| crystal | space group | system | method | remark | result | experiment |
|---|---|---|---|---|---|---|
| NdNi₂P₂ | I4/mmm, No. 139 | (100) face, 3.9 Å film | SevenNet-0 (machine-learned potential) | - | surface energy γ 1.2 J/m2 | - |
| Bi₂NiO₆ | P4₂/mnm, No. 136 | - | PBEsol+SOC | - | DOS within ~0.4 eV of E_F 0.365 states/eV per atom; maximum absolute local orbital moment 0.061 μ_B | - |
| As₅La₈S₃ | R-3m, No. 166 | - | DFT (r2SCAN) | - | calculated E_g 0.0 eV | - |
| B5N4P | I-4 | - | PET-OMAD-S (machine-learned potential) | without LO-TO splitting | highest phonon wavenumber at q = 0 (without LO–TO splitting) 1082 cm-1 | - |
| PdPt₂ | I4/mmm, No. 139 | neutral missing Pd atom, 27-atom cell, Pd-rich | optB88-vdW | doubtful: it includes the strain energy of another functional's geometry | energy of formation 0.9 eV | - |
| Rh₂Ru | I4/mmm, No. 139 | - | DFT (LDA) | - | DOS within ~0.2 eV of E_F 0.969 states/eV per atom; average electron speed at the Fermi level 5.524 10⁵ m/s | - |
| CaScSe₂ | R-3m, No. 166 | (10-10) face, 5.7 Å film | DFT (LDA) | - | DOS within ~0.2 eV of E_F 0.876 states/eV per atom | - |
| Ba2RhPdGa | P4/nmm | - | vdW-DF2 | doubtful | DOS within ~0.2 eV of E_F 0.400 states/eV per atom | - |
| AuGeZn | F-43m, No. 216 | Hg dopant on an Au site, 1 in 8 | SOGGA11 | - | DOS within ~0.4 eV of E_F 0.271 states/eV per atom | - |
| wurtzite magnesium selenide | - | - | PBE0 | - | calculated widest band gap in the vicinity of the Fermi level 4.262 eV; calculated HOMO-LUMO energy gap ΔE_HL 4.262 eV | MgSe (zincblende, F-43m): band gap 4.0 eV |
| lithium aluminum selenide | Pna2₁, No. 33 | neutral missing Al atom, 32-atom cell | DD-r2SCANH | doubtful | calculated widest band gap in the vicinity of the Fermi level 1.658 eV | undoped LiAlSe2 (Pna21): band gap 3.6 eV (powder, optical band gap) |
| AgCu3 | P4/mmm | (110) surface, 9.5 Å film | BEEF-vdW | doubtful | WF 4.6 eV | - |
| Ca5AuSi2 | Fmmm | Hf substituting for Ca (site 2 of 3), 1 in 20 | DFT (PBEsol) | - | DOS within ~0.4 eV of E_F 0.584 states/eV per atom | - |
| Co₇Ni₅ | Pmm2, No. 25 | neutral missing Co atom (site 5 of 5), 36-atom cell, Co-rich | DFT (PBEsol) | - | energy of formation 2.0 eV | - |
| La2NiCuSi4 | Amm2 | - | DFT (LDA) | - | DOS within ~0.4 eV of E_F 0.314 states/eV per atom | - |
| Mo₈Ta | I4/mmm, No. 139 | - | DFT (PBEsol) | - | DOS within ~0.2 eV of E_F 0.555 states/eV per atom | - |